Calculated properties

With PBEsol, we obtain for B-tantala in C2/c (+0.75% uniaxial strain along [100]) a mean atomic volume of 12.0 Å³/atom. Experiment gives unstrained Ta2O5 (Pmmm) a volume of 12.73 Å³/atom (diffraction). With PBEsol, we obtain for Co4RuAl3 in P4mm a density of 7.247 g/cc, an average nearest-neighbor distance of 2.422 angstrom, a unit-cell edge length a of 2.953 angstrom, a c of 10.98 angstrom and a mean bond length between the Ru site and its 9 nearest neighbours of 2.543 angstrom. With BEEF-vdW, we obtain for orthorhombic ZrSc2Ti3Sn3 in Amm2 an electronic DOS in a window of about ±0.2 eV centered on the Fermi energy of 1.187 states/eV per atom. Calculations on cubic TiPtGe in P-43m with PBEsol yield a ΔE_f of -0.58 eV/atom.